First-principles data

At the MACE-MPA-0 (machine-learned potential) level, ZrY2N3 (space group No. 139) (remark: without LO-TO splitting) shows a highest phonon wavenumber at q = 0 (without LO–TO splitting) of 498 cm^-1.
According to r²SCAN, Bi2TbLi3 (space group No. 164) (remark: without LO-TO splitting) has a highest phonon wavenumber at q = 0 (without LO–TO splitting) of 367 cm^-1.
Experiment gives BeTe (F-43m) a highest zone-centre phonon of 461 cm⁻¹ (film, Raman scattering). At the GGA-PBEsol level, wurtzite BeTe (at p = 1 GPa) (remark: without LO-TO splitting) shows a highest phonon wavenumber at q = 0 (without LO–TO splitting) of 520 cm^-1.
According to r2SCAN+D4, CuKCl2 (space group No. 122) (+0.75% biaxial strain parallel to (001)) (remark: without LO-TO splitting) has a highest phonon wavenumber at q = 0 (without LO–TO splitting) of 264 cm^-1.
According to HSE, ordered Ca2NCl0.5I0.5 (space group No. 187) (-3% uniaxial strain parallel to [11-20]) (remark: without LO-TO splitting) has a highest phonon wavenumber at q = 0 (without LO–TO splitting) of 512 cm^-1.
According to HSE, Co3ScB2 (space group No. 191) (+2% uniaxial strain parallel to [11-20]) (remark: without LO-TO splitting) has a highest phonon wavenumber at q = 0 (without LO–TO splitting) of 652 cm^-1.
According to r2SCAN+D4, In2Na2OSe3 (space group No. 5) (remark: without LO-TO splitting) has a highest phonon wavenumber at q = 0 (without LO–TO splitting) of 531 cm^-1.
At the r²SCAN level, Zn2SnCdTe4 (space group No. 82) (+1.5% uniaxial strain parallel to [001]) (remark: without LO-TO splitting) shows a highest phonon wavenumber at q = 0 (without LO–TO splitting) of 170 cm^-1.
At the LDA level, CdGePBi (space group No. 24) (remark: without LO-TO splitting) shows a highest phonon wavenumber at q = 0 (without LO–TO splitting) of 324 cm^-1.
At the PET-MAD-S 1.6 (machine-learned potential) level, Al4TaHf (space group No. 216) (remark: without LO-TO splitting) shows a highest phonon wavenumber at q = 0 (without LO–TO splitting) of 543 cm^-1.
At the PET-MAD-S 1.6 (machine-learned potential) level, Pb3MgSeTe3 (space group No. 160) (remark: without LO-TO splitting) shows a highest phonon wavenumber at q = 0 (without LO–TO splitting) of 275 cm^-1.
According to SevenNet-0 (machine-learned potential), La4Ga2Al (space group R-3m) (remark: without LO-TO splitting) has a highest phonon wavenumber at q = 0 (without LO–TO splitting) of 178 cm^-1.